DFT results

According to WC, rutile VO2 (P42/mnm) (+2% biaxial strain in the (001) plane) has a net magnetic moment of 0.3 μB/atom.
At the r2SCAN level, marcasite-type As2Ru shows a calculated band gap of 0.6 eV. In the lab, As2Ru (Pnnm) shows a band gap of 0.69 eV (powder, temperature-dependent resistivity).
At the GW (G₀W₀@LDA) level, Na2LiClBr2 (P3m1) (-3% biaxial strain in the (0001) plane, other dimensions held) shows a calculated smallest direct gap of 6.673 eV.
According to PBE, tetragonal MgO6Sr2W (#87) has a static dielectric constant of 23.